Calculated properties

TiPdGe in P-62m, #189, +0.8% uniaxial strain along [0001] by vdW-DF3-opt2 → cell volume per atom 15.5 Å³/atom [observed: unstrained TiPdGe (P-62m): volume 15.52 Å³/atom (293 K, diffraction)]
AuZn5 in P21/m, #11 by r²SCAN → cell volume per atom 14.9 Å³/atom
H3GaNF3 in Aem2, #39, +0.75% biaxial strain in the (010) plane by PBEsol (remark: doubtful) → harmonic mean of the directional hole effective masses 4.357 mₑ
C6H5ClN2 in P-1, #2 by r2SCAN+D3(BJ) → cell volume per atom 11.3 Å³/atom [observed: volume 12.61 Å³/atom (123 K, diffraction)]
Mg4CuPdGe2 in P-6m2, +1% uniaxial strain along [1-100] by r²SCAN → average Poisson strain -0.414 %
BaRu2Ga5 in Immm, -0.5% biaxial strain in the (001) plane by r²SCAN → calculated bandgap 0.00 eV
lead aluminate in P21/m, #11, on the lattice of CaAl2O4 by HSEsol → calculated bandgap 3.97 eV
RaMnTeO6 in P312, #149, at 6 GPa by PBEsol → length of lattice vector a 5.068 Å, cell parameter along the c axis 5.751 Å, volumetric mass density 6.549 g/cm3, average distance from each atom to its closest neighbor 1.977 Å, shortest Ra–neighbor distance in the first coordination shell 2.658 Å, distance from radium to the furthest atom in its first coordination sphere 2.658 Å
LaPdPtGe2 in I-4m2, #119 by HSE06 → ΔE_f -1.02 eV atom⁻¹
Ca2RuAu3O6 in C2/m, #12 by HSE06 → maximum local spin moment 2.167 Bohr magnetons
lanthanum iron oxide in Imma, #74, -1.6% biaxial strain in the (001) plane by r²SCAN → distance from lanthanum to the furthest atom in its first coordination sphere 3.278 Å, perpendicular strain ε_⊥ along the (001) normal 1.008 %
CoPd4Ni2Cu in P4mm, #99 by LDA → density of electronic states g(E) within roughly 0.2 eV on either side of the Fermi level 1.285 states/eV per atom, spin polarization near the Fermi level -64.75 %, maximum local spin moment 1.864 Bohr magnetons